{"compound": "In3GaTe4", "space_group": "Cmcm", "method": "PBE", "mean atomic volume [A^3/atom]": 33}
{"compound": "ordered MoS1.5Se0.5", "space_group": "No. 156", "method": "optB88-vdW", "theoretical largest energy gap near the Fermi level [eV]": 0.702, "theoretical gap between the highest occupied and lowest unoccupied levels [eV]": 0.702, "measured": "MoS1.5Se0.5 (alloy, P63/mmc): optical gap 1.79 eV (1 layer, photoluminescence)"}
{"compound": "SiC", "space_group": "P3m1", "system": "N substituting for C (site 4 of 5), 20% N", "method": "PBEsol", "theoretical largest energy gap near the Fermi level [eV]": 0.989, "theoretical gap between the highest occupied and lowest unoccupied levels [eV]": 0.000, "measured": "undoped SiC (α (mainly 6H), P63mc): band gap 2.86 eV (298 K)"}
{"compound": "(110)-oriented half-Heusler BiNiY surface", "system": "13.5 Å film", "method": "r2SCAN", "VBM depth below vacuum [eV]": 3.5}
{"compound": "Li2O3Si", "space_group": "No. 36", "method": "r2SCAN", "unit cell dimension a [Å]": 9.353, "b-axis length [Å]": 5.365, "unit-cell parameter c [Å]": 4.664, "density ρ [g cm⁻³]": 2.553, "mean nearest-neighbour (NN) spacing [Å]": 1.718, "shortest interatomic distance [Å]": 1.595, "measured": "a = 9.394, b = 5.404, c = 4.649 Å (298 K, diffraction, on the paper's own axes), density 2.52 g/cm³ (298 K)"}
{"compound": "2H-Te2W", "system": "2D sheet, 3 layers", "method": "HSE06@PBE", "theoretical Eg^dir [eV]": 1.556}
{"compound": "(11-20)-oriented B2CS surface", "space_group": "No. 160", "system": "8.7 Å film", "method": "PET-OMAD-S (machine-learned potential)", "E_surf [J/m^2]": 1.2}
{"compound": "demicheleite-(Br) (BiBrS)", "system": "Se_{S} center, 1 in 8", "method": "r²SCAN+rVV10", "remark": "doubtful: it includes the strain energy of another functional's geometry", "ΔE_sub [eV]": 0.2}
{"compound": "C3Nb2Ta", "space_group": "No. 10", "system": "Vac_{Nb} (q = 0) center (site 3 of 3), 24-atom cell", "method": "LDA", "N(E) within ~0.4 eV of EF [states/eV per atom]": 0.317}
{"compound": "Si4Ge3C", "space_group": "P3m1", "method": "PBEsol", "formation energy per atom [eV per atom]": 0.3}
{"compound": "(100)-oriented CCrS surface", "space_group": "No. 31", "system": "5.8 Å film", "method": "LDA", "remark": "doubtful: the cells may differ in a second way, such as a distortion that only some of them made, so their differences needn't come from the stated change", "E_surf [J/m^2]": 0.9}
{"compound": "AsHg3ISSe3", "space_group": "No. 186", "system": "2D sheet, 2 layers", "method": "HSE06@PBE", "theoretical Eg^dir [eV]": 2.084}
{"compound": "BaO6PbTi2", "space_group": "No. 107", "method": "PBEsol", "remark": "doubtful: the cell and its end members may not have kept one structure", "formation energy referenced to the P4mm phases of PbTiO3 and BaTiO3 [meV per atom]": 1.812}
{"compound": "(110)-oriented GeMoSi3W surface", "space_group": "No. 99", "system": "9.1 Å film", "method": "PBEsol", "N(E) within ~0.2 eV of EF [states/eV per atom]": 0.498}
{"compound": "(001)-oriented scrutinyite-type O2Sn surface", "system": "10.5 Å film", "method": "PBEsol", "E_surf [J/m^2]": 1.6}
{"compound": "AlIn2O6Sc", "space_group": "No. 146", "method": "PBEsol", "remark": "doubtful", "mh* (harmonic average over directions) [m_e]": 2.414}
{"compound": "Al3As8Ga4In", "space_group": "No. 6", "method": "r²SCAN+D3(BJ)", "remark": "doubtful: it includes the strain energy of another functional's geometry", "formation energy per atom [eV per atom]": -0.5}
{"compound": "HfZr2N3", "space_group": "Immm", "system": "(001) surface, 4.8 Å film", "method": "optB86b-vdW", "WF [eV]": 3.4}
{"compound": "Pt4S3Se5", "space_group": "P3m1", "method": "PBE", "N(E) within ~0.4 eV of EF [states/eV per atom]": 0.212}
{"compound": "C3HfTa2", "system": "(001)-oriented film, about 10 Å thick ({110} on the underlying cubic axes), with W for the outermost Ta", "method": "PBEsol", "theoretical Eg [eV]": 0.0}
{"compound": "VCo2Ni", "space_group": "R-3m", "method": "PBEsol", "formation energy per atom [eV per atom]": -0.2}
{"compound": "(11-20)-oriented Ge2Si3Sn surface", "space_group": "No. 156", "system": "6.0 Å film, hydrogen-capped", "method": "PBEsol", "VBM depth below vacuum [eV]": 4.7}
{"compound": "monoclinic InO4Ta", "method": "r2SCAN", "theoretical Eg [eV]": 4.2}
{"compound": "(010)-oriented IrSi2Ti surface", "space_group": "No. 26", "system": "4.6 Å film", "method": "PBEsol", "N(E) within ~0.2 eV of EF [states/eV per atom]": 0.742}